BaSr₂CdBr₈ (P2/m)
functional: r2SCAN+rVV10 shifted to the HSE06 gap
refractive index at 589 nm (at 24° from c): 1.81
refractive index at 589 nm (at 24° from a): 1.81
refractive index at 589 nm (along b): 1.84

C4H10Cl4HfSe2 (P21)
functional: r2SCAN+rVV10 shifted to the HSE06 gap
refractive index at 589 nm (at 30° from c): 1.83
refractive index at 589 nm (along b): 1.83
refractive index at 589 nm (at 56° from a): 1.88

TiO₂ (P3₁21)
functional: r2SCAN shifted to the HSE06 gap
refractive index at 589 nm (across c): 1.87
refractive index at 589 nm (along c): 1.88
expt.: TiO2 (P42/mnm): refractive index 2.747 (at 1014 nm, along c, 293 K); TiO2 (rutile, P42/mnm): refractive index 2.616 (at 589.3 nm, in the basal plane, 293 K)

Ni₂Co(PO₄)₂ (P2₁)
functional: r2SCAN+U shifted to the HSE06 gap
refractive index at 589 nm (at 39° from a): 1.74
refractive index at 589 nm (at 38° from c): 1.79
refractive index at 589 nm (along b): 1.80

LiCe2CuO2Te2 (P-4m2)
functional: r2SCAN shifted to the HSE06 gap
refractive index at 589 nm (across c): 2.57
refractive index at 589 nm (along c): 2.52

RbCuGaF₆ (C2)
functional: r2SCAN shifted to the HSE06 gap
refractive index at 589 nm (at 37° from c): 1.37
refractive index at 589 nm (at 39° from a): 1.39
refractive index at 589 nm (along b): 1.41

C10H18N2O6Zn2 (P21/c)
functional: r2SCAN+rVV10 shifted to the HSE06 gap
refractive index at 589 nm (nearly perpendicular to the ab plane): 1.62
refractive index at 589 nm (along b): 1.66
refractive index at 589 nm (at 5° from a): 1.72

C15H12N4O2 (P-1)
functional: r2SCAN+rVV10 shifted to the HSE06 gap
refractive index at 589 nm (at 18° from a): 1.55
refractive index at 589 nm (at 34° from b): 2.07
refractive index at 589 nm (at 52° from c): 2.73

PbFePuO5 (C2/c)
functional: r2SCAN+U shifted to the HSE06 gap
refractive index at 589 nm (along b): 2.30
refractive index at 589 nm (at 29° from a): 2.32
refractive index at 589 nm (at 53° from c): 2.37

BiSeI (P2₁/m)
functional: r2SCAN shifted to the HSE06 gap + spin-orbit coupling
refractive index at 589 nm (along b): 3.68
refractive index at 589 nm (at 22° from a): 3.62
refractive index at 589 nm (at 25° from c): 3.61

C₅H₃N₃ (P2₁2₁2₁)
functional: r2SCAN+rVV10 shifted to the HSE06 gap
refractive index at 589 nm (along a): 1.60
refractive index at 589 nm (along b): 2.05
refractive index at 589 nm (along c): 1.75

K₂TiBr₂Cl₄ (I4/mmm)
functional: r2SCAN+rVV10 shifted to the HSE06 gap
refractive index at 589 nm (across c): 2.05
refractive index at 589 nm (along c): 2.13

Cs₂AuH (Cmcm)
functional: r2SCAN+rVV10 shifted to the HSE06 gap
refractive index at 589 nm (along a): 2.22
refractive index at 589 nm (along b): 2.60
refractive index at 589 nm (along c): 2.56

RbNdTe2 (R-3m)
functional: r2SCAN+rVV10 shifted to the HSE06 gap
refractive index at 589 nm (across c): 2.89
refractive index at 589 nm (along c): 2.58

CsMn2SbCl8 (R32)
functional: r2SCAN+U+rVV10 shifted to the HSE06 gap
refractive index at 589 nm (across c): 1.95
refractive index at 589 nm (along c): 2.03

MgGa₂TeSe₃ (P1)
functional: r2SCAN+rVV10 shifted to the HSE06 gap
refractive index at 589 nm (at 47° from a): 2.73
refractive index at 589 nm (at 41° from b): 2.75
refractive index at 589 nm (at 19° from c): 2.79